{"compound": "BaNiSn3", "space_group": "I4mm, tetragonal", "system": "compare: mixture", "method": "RPBE", "GGA-RPBE atomic volume [Å³/atom]": 27.10, "RPBE formation energy [eV per atom]": -0.433}
{"compound": "Os4B5", "space_group": "P63/mmc", "system": "compare: mixture", "method": "RPBE", "GGA-RPBE atomic volume [Å³/atom]": 10.12, "RPBE formation energy [eV per atom]": -0.247}
{"compound": "Ba2C6Th", "space_group": "C2/c, monoclinic", "system": "compare: mixture", "method": "RPBE", "GGA-RPBE atomic volume [Å³/atom]": 20.50, "RPBE formation energy [eV per atom]": -0.055}
{"compound": "Au5Ba", "space_group": "P6/mmm, hexagonal", "system": "compare: elements", "method": "RPBE", "GGA-RPBE atomic volume [Å³/atom]": 23.66, "RPBE formation energy [eV per atom]": -0.463, "measured": "volume 21.23 Å³/atom (diffraction)"}
{"compound": "Ba2Pd2Sn", "space_group": "C2/c", "system": "compare: structure", "method": "RPBE", "GGA-RPBE atomic volume [Å³/atom]": 29.86, "RPBE formation energy [eV per atom]": -0.650}
{"compound": "Pt2In3", "space_group": "P-3m1", "system": "compare: mixture", "method": "RPBE", "GGA-RPBE atomic volume [Å³/atom]": 21.31, "RPBE formation energy [eV per atom]": -0.455}
{"compound": "Cr2N", "space_group": "P-31m, trigonal", "system": "compare: mixture", "method": "RPBE", "GGA-RPBE atomic volume [Å³/atom]": 9.92, "RPBE formation energy [eV per atom]": -0.257, "maximum atomic moment m_max at the RPBE level [Bohr magnetons]": 0.89, "measured": "volume 9.97 Å³/atom (diffraction), formation enthalpy -25.2 kcal/mol, or -0.364 eV/atom (298 K)"}
{"compound": "ZrTiN2", "space_group": "R-3m", "system": "compare: mixture", "method": "RPBE", "GGA-RPBE atomic volume [Å³/atom]": 11.06, "RPBE formation energy [eV per atom]": -1.490}
{"compound": "GaGe3Hf5", "space_group": "P6_3/mcm, hexagonal", "system": "compare: mixture", "method": "RPBE", "GGA-RPBE atomic volume [Å³/atom]": 19.03, "RPBE formation energy [eV per atom]": -0.579}
{"compound": "BaPaRhIr", "space_group": "Pmmn", "system": "compare: elements", "method": "RPBE", "GGA-RPBE atomic volume [Å³/atom]": 28.47, "RPBE formation energy [eV per atom]": -0.629}
{"compound": "Heusler AlCu2Zr", "space_group": "Fm-3m, cubic", "system": "compare: elements", "method": "RPBE", "GGA-RPBE atomic volume [Å³/atom]": 15.64, "RPBE formation energy [eV per atom]": -0.357}
{"compound": "AsCa2Pd8", "space_group": "P4/mmm, tetragonal", "system": "compare: mixture", "method": "RPBE", "GGA-RPBE atomic volume [Å³/atom]": 18.01, "RPBE formation energy [eV per atom]": -0.502}
{"compound": "GeNiTi", "space_group": "Pnma, orthorhombic", "system": "compare: structure", "method": "RPBE", "GGA-RPBE atomic volume [Å³/atom]": 14.37, "RPBE formation energy [eV per atom]": -0.647}
{"compound": "Ba2Sc2O5", "space_group": "Ima2", "system": "compare: mixture", "method": "RPBE", "GGA-RPBE atomic volume [Å³/atom]": 17.11, "RPBE formation energy [eV per atom]": -2.965}
{"compound": "SbSiTa", "space_group": "P4/nmm, tetragonal", "system": "compare: mixture", "method": "RPBE", "GGA-RPBE atomic volume [Å³/atom]": 18.79, "RPBE formation energy [eV per atom]": -0.263}
{"compound": "AlAu6CV2", "space_group": "P2/m, monoclinic", "system": "compare: mixture", "method": "RPBE", "GGA-RPBE atomic volume [Å³/atom]": 16.02, "RPBE formation energy [eV per atom]": -0.231}
{"compound": "BaNiSi", "space_group": "Pnma, orthorhombic", "system": "compare: structure", "method": "RPBE", "GGA-RPBE atomic volume [Å³/atom]": 25.78, "RPBE formation energy [eV per atom]": -0.463}
{"compound": "delta-HfN", "system": "compare: structure", "method": "RPBE", "GGA-RPBE atomic volume [Å³/atom]": 11.96, "RPBE formation energy [eV per atom]": -1.464, "measured": "volume 11.53 Å³/atom (diffraction), formation enthalpy -373.6 kJ/mol (298.15 K)"}
{"compound": "CaNi4Ga2", "space_group": "P42/mnm", "system": "compare: mixture", "method": "RPBE", "GGA-RPBE atomic volume [Å³/atom]": 14.99, "RPBE formation energy [eV per atom]": -0.336}
{"compound": "Al20CaMg2", "space_group": "P4/nmm, tetragonal", "system": "compare: mixture", "method": "RPBE", "GGA-RPBE atomic volume [Å³/atom]": 18.18, "RPBE formation energy [eV per atom]": -0.021}
{"compound": "Na3OPS3", "space_group": "R3m, rhombohedral", "system": "compare: structure", "method": "RPBE", "GGA-RPBE atomic volume [Å³/atom]": 21.28, "RPBE formation energy [eV per atom]": -1.146, "measured": "Na3OPS3 (Cmc21): volume 20.36 Å³/atom (diffraction)"}
{"compound": "AuLa3Mg3Ni2", "space_group": "P-62m, hexagonal", "system": "compare: mixture", "method": "RPBE", "GGA-RPBE atomic volume [Å³/atom]": 24.25, "RPBE formation energy [eV per atom]": -0.406}
{"compound": "BeCaO2", "space_group": "I-42d, tetragonal", "system": "compare: mixture", "method": "RPBE", "GGA-RPBE atomic volume [Å³/atom]": 10.82, "RPBE formation energy [eV per atom]": -2.488}
{"compound": "AlGaPt5Zr", "space_group": "I4mm, tetragonal", "system": "compare: mixture", "method": "RPBE", "GGA-RPBE atomic volume [Å³/atom]": 15.97, "RPBE formation energy [eV per atom]": -0.896}